DFT results

rhombohedral ScSbSe2Te (R3m), +1.6% biaxial strain in the (0001) plane, other dimensions held
functional: PBE+D3(BJ)
energy relative to the unstrained cell: 3.958 meV/atom
mean in-plane stress, positive in tension: 1.559 GPa

cubic trilithium antimonide (Fm-3m), -1.2% biaxial strain in the (111) plane
functional: DFT (PBEsol)
mean electron mass: 0.37 electron masses

triclinic Sb4O5S5 (P-1)
functional: DFT (PBE)
energy of formation: -0.2 eV per atom

orthorhombic BaPd2SbBi (Pmm2), +2.4% biaxial strain in the (001) plane
functional: DFT-LDA
density of states within about 0.2 eV of the Fermi level: 0.567 states/eV per atom

gamma-trigermanium tetranitride
functional: PET-MAD-S 1.6 (machine-learned potential)
volume: 10 Å³ per atom

Bi2Sb2SeS2Te3, free-standing 2D crystal
functional: DFT-LDA
ionization potential: 5.7 eV

C14 TaMn2
functional: DFT-LDA
remark: doubtful
energy of formation: -0.3 eV per atom
experiment: formation enthalpy -43 kJ/mol, or -0.15 eV per atom (give or take 0.026, by direct synthesis calorimetry)

Ga4SeS3, free-standing 2D crystal
functional: DFT (PBEsol)
remark: doubtful
ionization potential: 6.2 eV

orthorhombic Fe2PtNi (Cmmm), -3% biaxial strain in the (010) plane, other dimensions held
functional: DFT (PBE)
net moment: 1.5 μB per atom

ThSbS (P4/nmm)
functional: r2SCAN meta-GGA
density: 8.464 g/cm³
mean distance to the nearest neighbour: 2.899 Å
lattice constant a: 4.200 Å
lattice constant c: 8.585 Å
mean distance from the S site to its 5 nearest neighbours: 2.999 Å

monoclinic Li5TiP3 (C2/c)
functional: rSCAN
remark: doubtful: it includes the strain energy of another functional's geometry
energy of formation: -0.9 eV per atom

monoclinic Hf2VPtSi4 (Pm), +2% uniaxial strain along [100]
functional: SCAN
density of states within about 0.2 eV of the Fermi level: 0.463 states/eV per atom